[r2SCAN meta-GGA] SnTe3O8 (Ia-3): volume = 14.8 Å³ per atom [measured: volume = 14.42 Å³/atom (diffraction)]
[r2SCAN meta-GGA] LaLuAg2 (Fm-3m): ΔEf = -0.25 eV per atom
[r2SCAN meta-GGA] Ba2Ni2Ga3Al (Cm): magnetization M = 0.00 μB/atom
[r2SCAN meta-GGA] AcHfN2 (R-3m): volumetric mass density = 11.83 g/cm3, decomposition energy (negative if stable) = 52 meV atom⁻¹, cohesive energy per atom = 6.42 eV per atom, density of states at the Fermi energy = 0.26 per eV per atom